Calculated properties

γ-TeO2 in P212121 | r2SCAN meta-GGA | mean atomic volume 16 Å³ per atom [expt.: volume 15.23 Å³/atom (diffraction)]
La4CuAlAs2F2 in P63/mmc | r2SCAN meta-GGA | mean atomic volume 24 Å³ per atom
Sr4GeSi in P4/mmm, No. 123 | r2SCAN meta-GGA | mean atomic volume 37 Å³ per atom
Mo2Pd in P-1, No. 2 | r2SCAN meta-GGA | mean atomic volume 15 Å³ per atom
WB2O6 in P21212, No. 18 | r²SCAN+U+rVV10 | mean atomic volume 12 Å³ per atom
Be2SnSiSbAs3 in P2221, No. 17 | r²SCAN+rVV10 | mean atomic volume 22 Å³ per atom
W2O5 in C2/c | r2SCAN meta-GGA | mean atomic volume 12 Å³ per atom
MgNiO2 in P4/mmm, No. 123 | r²SCAN+U | mean atomic volume 9 Å³ per atom
B2 YRh | r2SCAN meta-GGA | mean atomic volume 20 Å³ per atom [expt.: volume 19.77 Å³/atom (diffraction)]
Cs2RuIr3SiAs3 in P1, No. 1 | r2SCAN meta-GGA | mean atomic volume 24 Å³ per atom
Ti26Ta3Nb3N32 in R3m | r2SCAN meta-GGA | mean atomic volume 10 Å³ per atom
RaNi2P4 in Immm | r2SCAN meta-GGA | mean atomic volume 18 Å³ per atom
NaLa3Tl4 in Im-3m, No. 229 | r2SCAN meta-GGA | mean atomic volume 31 Å³ per atom
HoGaO3 in P63cm, No. 185 | r2SCAN meta-GGA | mean atomic volume 12 Å³ per atom
LaCoSi in P4/nmm, No. 129 | r2SCAN meta-GGA | mean atomic volume 20 Å³ per atom
Ni3CuAl3Si in R3, No. 146 | r2SCAN meta-GGA | mean atomic volume 12 Å³ per atom
Sc7CrO12 in C2/c | HSE06 hybrid DFT | mean atomic volume 12 Å³ per atom
Ta3SeI4Br3 in P63mc, No. 186 | r²SCAN+rVV10 | mean atomic volume 29 Å³ per atom
MgZnAl4As4Te2 in Pmc21 | r2SCAN meta-GGA | mean atomic volume 25 Å³ per atom
Ta2W2As in P4/nmm, No. 129 | r2SCAN meta-GGA | mean atomic volume 17 Å³ per atom
MgAs2 in I4122, No. 98 | r2SCAN meta-GGA | mean atomic volume 24 Å³ per atom
Co2Al2Ge in P-3m1, No. 164 | r2SCAN meta-GGA | mean atomic volume 13 Å³ per atom
TiPd4Zn3 in I4/mmm | r2SCAN meta-GGA | mean atomic volume 14 Å³ per atom
K2Pt2Zn3C6 in P-3m1 | r²SCAN+rVV10 | mean atomic volume 17 Å³ per atom